According to optB88-vdW, AgPt3Au2 (space group C2) (-0.8% biaxial strain in the (001) plane) has a density of states within about 0.2 eV of the Fermi level of 0.676 states/eV per atom.

According to DFT-PBE, L10 PdFe has a density of states within about 0.2 eV of the Fermi level of 0.696 states/eV per atom, a mean Fermi velocity of 4.570 10⁵ m/s, a spin polarisation near the Fermi level of -59.85 % and a largest spin moment on one atom of 2.961 μB. Experimentally, it has an ordered moment of 3.01 μB (for Fe, extrapolated from room temperature to 0 K, by neutron diffraction).

According to DFT-r2SCAN, ZrTiH2 (space group Pmmm) (uniaxially strained by +3% along [010]) has a density of states within about 0.2 eV of the Fermi level of 0.481 states/eV per atom and a mean Fermi velocity of 3.236 10⁵ m/s.

At the DFT-PBE level, Y3V3Tl2C2 (space group P-4m2) (remark: doubtful) shows a density of states within about 0.2 eV of the Fermi level of 0.567 states/eV per atom, a spin polarisation near the Fermi level of 11.63 % and a largest spin moment on one atom of 1.661 μB.

According to DFT-PBE, Ni2GeSi (space group Pmn21) (ε_biax = +1.5% in the (001) plane) (remark: doubtful) has a density of states within about 0.2 eV of the Fermi level of 0.296 states/eV per atom and an energy relative to the unstrained cell of 3.742 meV/atom.

At the DFT-PBE level, TiTaC (space group R3m) shows a density of states within about 0.2 eV of the Fermi level of 0.670 states/eV per atom and a mean Fermi velocity of 3.610 10⁵ m/s.

At the DFT-PBEsol level, PtCuGe2 (space group Pnnm) shows a density of states within about 0.2 eV of the Fermi level of 0.344 states/eV per atom.

According to DFT-PBEsol, dhcp aluminum (space group P63/mmc) (ε_biax = +2% in the (0001) plane) has a density of states within about 0.2 eV of the Fermi level of 0.423 states/eV per atom, a mean Fermi velocity of 12.78 10⁵ m/s, an energy relative to the unstrained cell of 6.908 meV/atom and a mean in-plane stress, positive in tension of 2.757 GPa.